* beta-Ga$_2$O$_3$ (space group C2/m, no. 12): GGA-PBEsol E$_f$ -1.93 eV atom⁻¹; vs experiment: formation enthalpy -1080 kJ/mol (298 K)
* tetragonal Be$_{12}$Ti: HSE06+D3 E$_f$ -0.16 eV atom⁻¹
* HfAu intermetallic (space group P4/nmm, no. 129): B3LYP E$_f$ -0.56 eV atom⁻¹
* δ-TaN (space group Fm-3m): OFR2 E$_f$ -0.98 eV atom⁻¹; vs experiment: TaN (phase not stated): formation enthalpy -252 kJ/mol (298 K)
* marcasite-type P$_2$Ru (space group Pnnm, no. 58): OFR2 E$_f$ -0.66 eV atom⁻¹
* stannite Cu2CdSnSe4 (space group I-42m): HSEsol E$_f$ -0.49 eV atom⁻¹
* B$_3$KO$_9$Zn$_4$ (space group P2/c, no. 13): optB88-vdW E$_f$ -2.13 eV atom⁻¹
* barium bismuth iron sulfide (Ba$_2$BiFeS$_5$) (space group Pnma, no. 62): B3LYP E$_f$ -1.44 eV atom⁻¹
* cadmium oxide (CdO) (space group Fm-3m, no. 225): B3LYP E$_f$ -1.10 eV atom⁻¹; vs experiment: formation enthalpy -258.4 kJ/mol (cubic, 298 K)
* columbite-type Nb$_2$NiO$_6$: HSEsol E$_f$ -2.56 eV atom⁻¹
* sigma-AlTa$_2$: BEEF-vdW, with its ensemble's spread E$_f$ -0.25 eV atom⁻¹; vs experiment: formation enthalpy -34.2 kJ/mol (298 K, Knudsen effusion mass spectrometry)
* L12 Fe3Pt (space group Pm-3m): rev-vdW-DF2 E$_f$ -0.05 eV atom⁻¹
* terbium boride (TbB$_2$) (space group P6/mmm, no. 191): LDA E$_f$ -0.59 eV atom⁻¹
* alpha-O$_2$Se: MS2 E$_f$ -0.71 eV atom⁻¹; vs experiment: formation enthalpy -226 kJ/mol
* 2D layered perovskite Cs$_3$I$_9$Sb$_2$: revPBE+D3 E$_f$ -0.90 eV atom⁻¹
* sodium titanium oxide (Na$_2$Ti$_6$O$_{13}$) (space group C2/m, no. 12): r²SCAN E$_f$ -3.15 eV atom⁻¹; vs experiment: formation enthalpy -6320 kJ/mol, or -3.12 eV/atom (powder, 298.15 K, hydrofluoric acid solution calorimetry)
* A15 AlNb$_3$ (space group Pm-3n, no. 223): optB88-vdW E$_f$ -0.17 eV atom⁻¹; vs experiment: formation enthalpy -77 kJ/mol, or -0.2 eV/atom (powder, 298 K, Knudsen effusion vapour pressure)
* zabuyelite (Li2CO3) (space group C2/c): optB88-vdW E$_f$ -2.07 eV atom⁻¹; vs experiment: formation enthalpy -1200 kJ/mol (thermochemical compilation)
* L12 Pt$_3$Y: vdW-DF2 E$_f$ -1.09 eV atom⁻¹; vs experiment: formation enthalpy -347.6 kJ/mol (direct synthesis calorimetry)
* ThSi2-type BaGe$_2$ (space group I4$_1$/amd, no. 141): vdW-DF2 E$_f$ -0.53 eV atom⁻¹
* uranium arsenide (UAs$_2$) (space group P4/nmm, no. 129): optB86b-vdW E$_f$ -0.67 eV atom⁻¹; vs experiment: formation enthalpy -251 kJ/mol (298 K)
* iridarsenite (IrAs2) (space group P21/c): BLYP E$_f$ -0.37 eV atom⁻¹
* hexagonal B$_2$Mg: MS2 E$_f$ -0.16 eV atom⁻¹; vs experiment: formation enthalpy -55.66 kJ/mol, or -0.1923 eV/atom (calorimetry)
* lead tantalum selenide (PbTaSe$_2$) (space group P-6m2, no. 187): GGA-PBE E$_f$ -0.66 eV atom⁻¹